Simulation summary

Formula; Symmetry; System; Method; Remark; Calculated E_gap [eV]; expt.
LaYS3; P21/m; -; HSE06; -; 1.54; band gap 2.0 eV (at an unstated temperature)
FeGa; Pm-3m; no spin; r2SCAN; -; 0.00; -
Ge3SbTe5Tl; R3m, rhombohedral; -; HSE06; -; 0.58; -
AlCd2CuS4; I-42m, tetragonal; -; HSE06; -; 2.31; -
CuGaO2; Pna21, orthorhombic; -; r2SCAN; -; 0.55; band gap 1.47 eV (powder, diffuse reflectance absorption edge)
Ba3O4Sn; Pmn21, orthorhombic; -; HSE06; -; 2.89; -
CS36Ti36; P-6m2, hexagonal; nonmagnetic calculation; r2SCAN; -; 0.00; -
O10Sn4Ti; P-1, triclinic; -; G0W0 with spin-orbit coupling; -; 4.02; -
AlCdSbTe; Pmm2, orthorhombic; nonmagnetic calculation; r²SCAN+rVV10; -; 1.37; -
CaSnO3; Pnma; -; HSE06; -; 4.26; band gap 4.4 eV (powder, diffuse reflectance)
O8W2Zr; C2/m, monoclinic; -; HSE06; -; 4.68; O8W2Zr (P213): band gap 4.0 eV
AuIn3P2Te2; P-4m2, tetragonal; -; HSE06; -; 0.15; -
O28OsSi7Y8; Cm, monoclinic; -; revTPSS; -; 1.33; -
ordered Ga0.75Al0.25Se; P63mc, hexagonal; -; r²SCAN+D4; -; 1.52; -
LiNdO6Ti2; Pmc21, orthorhombic; -; HSE06; 4f levels left out; 4.73; -
HfCoAs; Pnma; -; PBEsol; -; 0.00; -